DFT results

| crystal | space group | system | theory | remark | result | measured |
|---|---|---|---|---|---|---|
| Ga3NP2 | C222 | - | r2SCAN+SOC | - | calculated minimum direct band gap 0.500 eV | - |
| wurtzite InSb | - | +1.5% strain along [0001], no Poisson relaxation | PBE0 | - | calculated minimum direct band gap 0.832 eV; strain energy per atom 1.261 meV per atom; σ_uniaxial (tensile > 0) 1.608 GPa | unstrained InSb (zincblende, F-43m): band gap 0.17 eV (300 K) |
| Al2GaAs3 | #31 | - | HSE06 | - | calculated minimum direct band gap 2.052 eV | - |
| 15R-ZnS | - | [11-20] axis strained uniaxially by +3.6% | evGW0@r2SCAN | - | calculated minimum direct band gap 3.648 eV | unstrained ZnS (zincblende, F-43m): band gap 3.8 eV (direct) |
| YScInN3 | P2/m | - | HSE06 | - | calculated minimum direct band gap 2.351 eV | - |
| TaMg3N3 | #63 | +1% isotropic strain within the (100) plane | HSE12 | - | calculated minimum direct band gap 0.233 eV | - |
| GaIn3P2Sb2 | #5 | - | GW (G0W0@r2SCAN) | - | calculated minimum direct band gap 0.828 eV | - |
| ZnSb2 | #98 | - | HSE06 | doubtful | calculated minimum direct band gap 1.072 eV | - |
| YNaO2 | #141 | - | HSE06 | - | calculated minimum direct band gap 5.989 eV | - |
| SnI2 | #166 | lattice fixed to that of PbI2 | evGW0@r2SCAN | - | calculated minimum direct band gap 2.851 eV | SnI2 (layered 2H-PbI2 type (1T) monolayer, P-3m1): band gap 2.9 eV (monolayer, film, scanning tunnelling spectroscopy) |
| zinc-blende ZnO | - | [110] axis strained uniaxially by -2.4% | HSE06 | - | calculated minimum direct band gap 2.340 eV; strain energy per atom 2.833 meV per atom; σ_uniaxial (tensile > 0) -3.181 GPa | unstrained ZnO (zinc blende, F-43m): band gap 3.27 eV |
| GaAl2BAs4 | R3m | - | r2SCAN | - | calculated minimum direct band gap 0.508 eV | - |